r2SCAN+rVV10 gives the (001) Cu2GeMgTe4 surface (I-42m) an ionization energy of 4.91 eV.
r2SCAN predicts that the (101) As3Cd2Ge2P surface (C2) has an ionization energy of 5.15 eV.
r2SCAN+rVV10 gives the (010) surface of RbCdScTe3 (Cmcm) an ionization energy of 2.98 eV.
r2SCAN predicts that the (010) Co2Mn3O8 surface (Pmn21) has an ionization energy of 6.09 eV.
r2SCAN gives the (101) surface of Rb4HfO4 (P-1) an ionization energy of 3.01 eV.
r2SCAN+U predicts that the (01-12) MgNi4O8 surface (R-3m) has an ionization energy of 6.84 eV.
r2SCAN predicts that the (100) BBaBiS4 surface (C2/m) has an ionization energy of 5.58 eV.
r2SCAN predicts that the (01-12) HgS2Sr surface (R-3m) has an ionization energy of 5.72 eV.
r2SCAN+rVV10 gives the (101) surface of BiOS (I4/mmm) an ionization energy of 4.53 eV.
r2SCAN+D4 predicts that the (20-1) surface of Ga2AlTe3 (C2/m) has an ionization energy of 5.21 eV.
r2SCAN+rVV10 gives the (010) surface of alpha-Mg2V2O7 (P21/c) an ionization energy of 8.45 eV.
r2SCAN predicts that the (010) Ga4O9Sb2 surface (Pbam) has an ionization energy of 6.38 eV.
r2SCAN predicts that the (11-20) Cd4S3Se surface (R3m) has an ionization energy of 6.13 eV.
r2SCAN predicts that the (001) BrNTh surface (P4/nmm) has an ionization energy of 6.17 eV.
r2SCAN predicts that the (100) BaMo3O10 surface (P21/c) has an ionization energy of 7.64 eV.
r2SCAN gives the (20-1) AgCuTe3Ti surface (C2/m) an ionization energy of 5.04 eV.
r2SCAN+rVV10 gives the (11-20) GaC3NH12 surface (R3m) an ionization energy of 6.66 eV.
r2SCAN+rVV10 predicts that the (0001) Cl2F16O8Pb9 surface (R-3) has an ionization energy of 8.66 eV.
r2SCAN+rVV10 gives the (0001) KO8ScW2 surface (P-3m1) an ionization energy of 7.07 eV.
r2SCAN predicts that the (010) surface of AgZnInSe3 (Cm) has an ionization energy of 5.74 eV.
r2SCAN gives the (110) Ca2O7Ta2 surface (C2/m) an ionization energy of 6.83 eV.
r2SCAN+rVV10 predicts that the (130) BaMgP2Sr surface (Cmc21) has an ionization energy of 3.37 eV.
r2SCAN+rVV10 gives the (010) surface of Ti2Sn3O10 (Cmm2) an ionization energy of 7.83 eV.
r2SCAN+rVV10 predicts that the (102) BeMgSe2 surface (I-42d) has an ionization energy of 6.34 eV.
r2SCAN gives the (0001) surface of PbGe(BO3)2 (R-3) an ionization energy of 5.45 eV.
r2SCAN gives the (110) GaHo3O6 surface (Cmc21) (remark: 4f levels left out) an ionization energy of 5.68 eV.
r2SCAN gives the (110) RuSbTa surface (F-43m) an ionization energy of 4.33 eV.
r2SCAN gives the (210) Cd2O4Si surface (Pnma) an ionization energy of 6.59 eV.
r2SCAN gives the (110) BaGe6N8 surface (Imm2) an ionization energy of 4.46 eV.
r2SCAN gives the (101) La3O7Sb surface (Cmcm) an ionization energy of 5.88 eV.
When Fe2O3 (hematite (alpha, corundum type), R-3c) is measured, the ionisation energy is 6.6 eV (film, photoelectron spectroscopy). r2SCAN+U predicts that the (01-12) facet of hematite (Fe2O3) has an ionization energy of 6.10 eV.
r2SCAN+rVV10 predicts that the (11-20) Bi3S6Sc surface (R-3) has an ionization energy of 5.62 eV.